Simulation summary

According to hybrid DFT (HSE06), perovskite LaYO₃ has a theoretical least direct gap of 6.36 eV, a theoretical band gap with spin-orbit coupling of 6.34 eV, a density of 6.04 g/cm³ and an energy above competing phases of 31 meV/atom.

According to hybrid DFT (HSE06), spinel HgAl₂S₄ has a theoretical least direct gap of 2.37 eV.

At the hybrid DFT (HSE06) level, InO(OH) (space group Pmn21) shows a theoretical least direct gap of 3.54 eV. In the lab, it shows an optical gap of 3.7 eV (at an unstated temperature, by diffuse reflectance, on a powder).

At the hybrid DFT (HSE06) level, monoclinic ZnSiAsP (space group Cc) shows a theoretical least direct gap of 1.79 eV.

At the hybrid DFT (HSE06) level, SiSeS (space group Ima2) shows a theoretical least direct gap of 3.48 eV.

According to hybrid DFT (HSE06), orthorhombic cesium nickel sulfide Cs₂Ni₃S₄ (space group Fmmm) has a theoretical least direct gap of 2.81 eV.

At the HSE06+D3 level, monoclinic C₁₅H₈O₂NF₃ (space group Cc) shows a theoretical least direct gap of 4.05 eV, a density of 1.58 g/cm³ and an energy above competing phases of 275 meV/atom.

At the DFT (r2SCAN) level, trigonal titanium sulfide TiS₂ (space group P3̄m1) shows a theoretical least direct gap of 0.64 eV.

At the hybrid DFT (HSE06) level, CaY2BeO5 (space group Pnma) shows a theoretical least direct gap of 4.78 eV.

At the hybrid DFT (HSE06) level, triclinic Li₃Ga(BO₃)₂ (space group P1̄) shows a theoretical least direct gap of 6.36 eV and a theoretical band gap with spin-orbit coupling of 6.20 eV.

At the hybrid DFT (HSE06) level, MgSiO₃ perovskite shows a theoretical least direct gap of 8.04 eV. In the lab, MgSiO3 (enstatite, Pbca) shows a band gap of 8.8 eV (300 K, normal-incidence specular reflectance).

According to hybrid DFT (HSE06), MgBe2N2 (space group P-3m1) has a theoretical least direct gap of 6.56 eV.

At the hybrid DFT (HSE06) level, CaGeN2 (space group I-42d) shows a theoretical least direct gap of 4.03 eV.

According to hybrid DFT (HSE06), tetragonal CaBeSi₂Sb₄ (space group I4̄) has a theoretical least direct gap of 0.91 eV.

At the hybrid DFT (HSE06) level, RhSbAs (space group P21/c) shows a theoretical least direct gap of 0.77 eV. In experiments on it, the band gap is 0.4 eV (ceramic, 300 to 500 K, thermal gap, approximate, resistivity vs temperature).

At the hybrid DFT (HSE06) level, tetragonal Ga₂GeSe (space group I4̄2d) shows a theoretical least direct gap of 1.28 eV and a theoretical band gap with spin-orbit coupling of 1.18 eV.

According to hybrid DFT (HSE06), cubic magnesium zinc oxide Mg₃ZnO₄ (space group Pm3̄m) has a theoretical least direct gap of 5.33 eV.

According to hybrid DFT (HSE06), monoclinic CaLaCoNbO₆ (space group Pc) has a theoretical least direct gap of 4.07 eV, a density of 5.74 g/cm³ and an energy above competing phases of 1 meV/atom.

According to hybrid DFT (HSE06), LiAlO2 (space group P41212) has a theoretical least direct gap of 6.55 eV.

At the hybrid DFT (HSE06) level, rhombohedral aluminum germanide Al₆Ge₅ (space group R3̄c) shows a theoretical least direct gap of 1.12 eV and a theoretical band gap with spin-orbit coupling of 0.78 eV.

At the hybrid DFT (HSE06) level, CaTi2SnO6 (space group Pmc21) shows a theoretical least direct gap of 2.70 eV.

According to hybrid DFT (HSE06), hexagonal lanthanum copper tin selenide La₃CuSnSe₇ (space group P6₃) has a theoretical least direct gap of 2.31 eV, a density of 6.02 g/cm³ and an energy above competing phases of -36 meV/atom. Experiment gives La3CuSnSe7 (P63) a density of 6.1208 g/cm³ (hexagonal, calculated from X-ray cell).

According to DFT (r2SCAN), layered LiCoO2 (space group R-3m) (no spin) has a theoretical least direct gap of 1.96 eV.

At the hybrid DFT (HSE06) level, CsCu2Cl3 (space group Cmcm) shows a theoretical least direct gap of 3.44 eV and a theoretical band gap with spin-orbit coupling of 3.42 eV. In experiments on CsCu2Cl3 (Cmcm), the optical gap is 4.33 eV (film, 90 K, optical absorption).

According to hybrid DFT (HSE06), tetragonal cesium magnesium fluoride Cs₂MgF₄ (space group I4/mmm) has a theoretical least direct gap of 8.60 eV.

According to hybrid DFT (HSE06), BaCaZr2O6 (space group Imm2) has a theoretical least direct gap of 5.31 eV.

At the hybrid DFT (HSE06) level, tetragonal cadmium titanium oxide Cd₂TiO₄ (space group P4₃22) shows a theoretical least direct gap of 3.40 eV.

According to hybrid DFT (HSE06), trigonal Ca₅Bi₂Se₂S₆ (space group P3̄m1) has a theoretical least direct gap of 1.75 eV.

At the r2SCAN+U level, MnTiO₃-II shows a theoretical least direct gap of 2.39 eV.

At the hybrid DFT (HSE06) level, triclinic magnesium chloride MgCl₆ (space group P1̄) shows a theoretical least direct gap of 3.91 eV.

According to hybrid DFT (HSE06), cubic BaSr₃Y₂Os₂O₁₂ (space group Pn3̄) has a theoretical least direct gap of 2.03 eV.

According to hybrid DFT (HSE06), orthorhombic SrBrCl (space group Pnma) has a theoretical least direct gap of 6.14 eV and a theoretical band gap with spin-orbit coupling of 6.04 eV.